Computed values

[r2SCAN meta-GGA] Pb3SnTe3S (Cm): formation energy = -0.47 eV/atom
[PET-OMat-S (machine-learned potential)] B2 AlIr: formation energy = -0.95 eV/atom [experiment: formation enthalpy = -185.5 kJ/mol (powder, direct synthesis calorimetry)]
[DFT-LDA] TaTi2 (Fd-3m) (remark: doubtful): formation energy = 0.19 eV/atom
[DFT-LDA] Ge4S5Te3 (P3m1) (remark: doubtful: it includes the strain energy of another functional's geometry): formation energy = -0.17 eV/atom
[SOGGA] Bi2ZnNa4 (R-3m, rhombohedral): formation energy = -0.18 eV/atom
[DFT (PBEsol)] Al6Zn6Y2Gd (Fmmm, orthorhombic): formation energy = -0.43 eV/atom
[PET-MAD-S 1.6 (machine-learned potential)] tantalum phosphide (TaP) (Cmcm, orthorhombic): formation energy = -0.64 eV/atom
[MACE-MPA-0 (machine-learned potential)] Ga2CoIr2FeZr2 (P-4m2, tetragonal): formation energy = -0.53 eV/atom
[SCAN+rVV10] PbMgRbCs (Ama2, orthorhombic) (remark: doubtful: it includes the strain energy of another functional's geometry): formation energy = -0.26 eV/atom
[DFT (PBEsol)] Ag3CeAs2 (P-3m1, trigonal): formation energy = -0.40 eV/atom
[r2SCAN meta-GGA] In3Pd2Ag4Au3 (P3m1, trigonal): formation energy = -0.07 eV/atom
[DFT (PBEsol)] HfLi2Cs2S4 (C222, orthorhombic): formation energy = -1.45 eV/atom
[r2SCAN meta-GGA] NiNb2As (P2_1/m, monoclinic): formation energy = -0.55 eV/atom
[r2SCAN meta-GGA] Ba2Pt2Au2BiAsSb2 (Pm): formation energy = -0.77 eV/atom
[r²SCAN+rVV10] VSn3Se3Te5 (P3m1, trigonal): formation energy = -0.15 eV/atom
[r²SCAN+rVV10] Sn3ZnO4 (Amm2): formation energy = -1.37 eV/atom